Calculations on BaGaBO3F2 (P63/m) with HSE06 hybrid DFT yield a theoretical largest Eg near the Fermi energy of 7.214 eV and a theoretical energy of the lowest unoccupied state relative to the highest occupied state of 7.214 eV.

With HSE06+D3(BJ), we obtain for Pt substituting for Te in hexagonal GaTe (P63/mmc) (1 in 16) a theoretical largest Eg near the Fermi energy of 0.565 eV and a theoretical energy of the lowest unoccupied state relative to the highest occupied state of 0.565 eV. Experimentally, GaTe (P63/mmc) has a smallest direct gap of 1.45 eV (film, optical transmission).

With r²SCAN+D3(BJ)-ATM, we obtain for As2 Ga1 In3 P2 (R3m) a theoretical largest Eg near the Fermi energy of 0.368 eV and a theoretical energy of the lowest unoccupied state relative to the highest occupied state of 0.368 eV.

Calculations on V_S⁰ (site 4 of 7) in Pt3 S7 Se1 Sn1 (Cm) (24-atom supercell) with r²SCAN+rVV10 yield a theoretical largest Eg near the Fermi energy of 0.423 eV and a theoretical energy of the lowest unoccupied state relative to the highest occupied state of 0.423 eV.

With HSE06 hybrid DFT, we obtain for Ba5 Sb4 (P21/c) a theoretical largest Eg near the Fermi energy of 0.807 eV and a theoretical energy of the lowest unoccupied state relative to the highest occupied state of 0.807 eV.

With r²SCAN+rVV10, we obtain for S_Ge⁰ (site 4 of 8) in Ge8 S1 Se3 Te4 (Pm) (32-atom supercell) a theoretical largest Eg near the Fermi energy of 0.233 eV and a theoretical energy of the lowest unoccupied state relative to the highest occupied state of 0.233 eV.

With HISS, we obtain for Al_Tl in Cu1 H1 O5 Se1 Tl1 (P21/m) (substitution level 1/4) (remark: not the ground state; doubtful) a theoretical largest Eg near the Fermi energy of 2.159 eV.

With HSE06 hybrid DFT, we obtain for C_O (site 3 of 3) in O11 Sr1 Ta4 (P6322) (substitution level 1/22) a theoretical largest Eg near the Fermi energy of 2.482 eV, a theoretical energy of the lowest unoccupied state relative to the highest occupied state of 2.482 eV and a total magnetic moment per cell of 2 Bohr magnetons.

With revM06, we obtain for S_O in Fr1 O2 Y1 (P63/mmc) (substitution level 1/16) a theoretical largest Eg near the Fermi energy of 5.468 eV and a theoretical energy of the lowest unoccupied state relative to the highest occupied state of 5.468 eV.

Calculations on V_Zn⁰ in Cd1 Mg1 O3 Zn1 (P63mc) (48-atom supercell) with DFT (PBEsol) (remark: doubtful: the moment doesn't fit the electron count, so bands are partly filled on this k-mesh) yield a theoretical largest Eg near the Fermi energy of 0.552 eV and a theoretical energy of the lowest unoccupied state relative to the highest occupied state of 0.000 eV.

Calculations on O2 Po1 (Fm-3m) with HSE06 hybrid DFT yield a theoretical largest Eg near the Fermi energy of 2.583 eV and a theoretical energy of the lowest unoccupied state relative to the highest occupied state of 2.583 eV.

With HSE06 hybrid DFT, we obtain for P_Se (site 1 of 2) in Pb8 S5 Se3 (P2/m) (substitution level 1/6) a theoretical largest Eg near the Fermi energy of 0.547 eV and a theoretical energy of the lowest unoccupied state relative to the highest occupied state of 0.000 eV.